Simulation summary

HfNbTi2C4 (P2/m) by r2SCAN meta-GGA → V/N 11.0 Å³/atom
CaHgF4 (P4/mmm) by r2SCAN meta-GGA → V/N 14.0 Å³/atom
Heusler NbCo2Al (Fm-3m), -0.8% biaxial strain in the (001) plane by MACE-MPA-0 (machine-learned potential) → V/N 12.9 Å³/atom
Au2CuIn2Sn (R3m) by HSE06 hybrid DFT → V/N 22.1 Å³/atom
CaPb2TeO6 (C2/m) by PET-OMat-S (machine-learned potential) → V/N 14.8 Å³/atom
Pd3Ge (I4/mcm) by DFT (PBEsol) → V/N 14.5 Å³/atom
ordered Zr0.5Ti0.5O2 (C2), (001)-plane biaxial strain: -1.5% by r2SCAN meta-GGA → V/N 12.8 Å³/atom
PdCdF6 (R-3) by optB88-vdW → V/N 13.4 Å³/atom [experiment: volume = 13.40 Å³/atom (diffraction)]
TaCr2Mn (F-43m), (111)-plane biaxial strain: -1.2% by HSE06 hybrid DFT → V/N 12.5 Å³/atom
ScAgSn (P63mc) by r2SCAN meta-GGA → V/N 21.5 Å³/atom [experiment: ScAgSn (P-62m): volume = 20.94 Å³/atom (293 K, diffraction)]
LaYCuZn (P4mm) by HSE06 hybrid DFT → V/N 24.1 Å³/atom
CsK2InCl4 (P2/m) by r2SCAN meta-GGA → V/N 34.3 Å³/atom
SnPbSi (P3m1) by HSE06 hybrid DFT → V/N 31.4 Å³/atom
ZnO (F-43m), +2.4% uniaxial strain along [001] by mBEEF → V/N 12.2 Å³/atom [experiment: unstrained ZnO (P63mc): volume = 11.90 Å³/atom (298 K, diffraction)]
AlIn3O4F4 (P3m1) by r2SCAN meta-GGA → V/N 14.3 Å³/atom
B3N2As (I-4m2), pressure: 7.5 GPa by r2SCAN meta-GGA → V/N 8.0 Å³/atom
NiAl2 (P-62m) by r2SCAN meta-GGA → V/N 13.1 Å³/atom
SnGeTe3 (P-31m) by DFT-LDA → V/N 30.2 Å³/atom
cubic titanium carbide by SevenNet-l3i5 (machine-learned potential) → V/N 10.2 Å³/atom [experiment: volume = 10.13 Å³/atom (diffraction)]
PtZn3 (I4/mmm) by HSE03+SOC → V/N 14.3 Å³/atom
WAl (Pm-3m) by MS1 → V/N 15.0 Å³/atom
La2PtCu3 (Pmm2) by HISS → V/N 21.7 Å³/atom
MgHfN2 (R-3m), pressure: 7.5 GPa by HSE06 hybrid DFT → V/N 10.7 Å³/atom
BaCa2ZnO4 (Cmmm) by DFT-LDA → V/N 13.7 Å³/atom
Sr2HgO3 (R-3m) by SCAN+rVV10 → V/N 18.8 Å³/atom
ScSnTe (P4/nmm), (001)-plane biaxial strain: +1% by SevenNet-0 (machine-learned potential) → V/N 25.6 Å³/atom
Cd3BiI3 (Pm) by DFT (PBEsol) → V/N 41.9 Å³/atom
CaYRh2 (Cmmm) by DFT (PBEsol) → V/N 19.3 Å³/atom
HfPt6Si4 (P-6m2) by HSE06 hybrid DFT → V/N 15.1 Å³/atom
Nb3Se2Te4 (P3m1), at 2 GPa by BEEF-vdW → V/N 25.6 Å³/atom
SrAg2PbCl6 (R-3) by r2SCAN meta-GGA → V/N 29.3 Å³/atom
KInS (Cmcm) by PET-MAD-S 1.6 (machine-learned potential) → V/N 29.4 Å³/atom